{"formula": "Fe4Co3Ni", "sg": "Cmmm, orthorhombic", "xc": "EAM (force field)", "bulk modulus [GPa]": 172}
{"formula": "Ga2AlPSb2", "sg": "P3m1, trigonal", "case": "+2.25% biaxial strain in the (0001) plane, other dimensions held", "xc": "PET-MAD-S 1.6 (machine-learned potential)", "energy relative to the unstrained cell [meV/atom]": 10.47, "mean in-plane stress, positive in tension [GPa]": 2.701}
{"formula": "TiW2Se6", "sg": "R-3", "xc": "rev-vdW-DF2", "volume [Å³ per atom]": 21}
{"formula": "Ta3CrN4", "sg": "C2/m, monoclinic", "case": "at 10 GPa", "xc": "SevenNet-l3i5 (machine-learned potential)", "volume [Å³ per atom]": 10}
{"formula": "cubic LaAlO3", "sg": "Pm-3m", "case": "-1% uniaxial strain along [110]", "xc": "HSE06@PBE", "calculated smallest direct gap [eV]": 5.220, "measured": "unstrained LaAlO3 (perovskite, R-3c): band gap = 5.6 eV"}
{"formula": "MnSi2", "sg": "I4/mcm, tetragonal", "xc": "LDA", "volume [Å³ per atom]": 12}
{"formula": "ScB2N3", "sg": "Cm, monoclinic", "case": "+1.5% biaxial strain in the (001) plane", "xc": "PBE", "longest distance from Sc to its first shell of neighbours [Å]": 2.120, "strain normal to the (001) plane [%]": -0.718}
{"formula": "ScAlO3", "sg": "R3c, rhombohedral", "xc": "PBEsol", "remark": "doubtful", "mean electron effective mass [electron masses]": 2.71}
{"formula": "CoNiAl2", "sg": "P4/mmm", "xc": "PBE", "remark": "without LO-TO splitting", "highest zone-center phonon frequency [cm⁻¹]": 368}
{"formula": "BiCl3", "case": "sheet", "xc": "HSE06", "electron affinity [eV]": 4.0}
{"formula": "alpha-FeSO4", "case": "spins alternating (110) planes", "xc": "PBE", "volume [Å³ per atom]": 12, "measured": "FeSO4 (Pnma): volume = 11.81 Å³/atom (293 K, diffraction)"}
{"formula": "rock-salt NdS", "case": "-2.4% uniaxial strain along [001]", "xc": "PBE", "volume [Å³ per atom]": 24, "measured": "unstrained NdS (Fm-3m): volume = 23.33 Å³/atom (diffraction)"}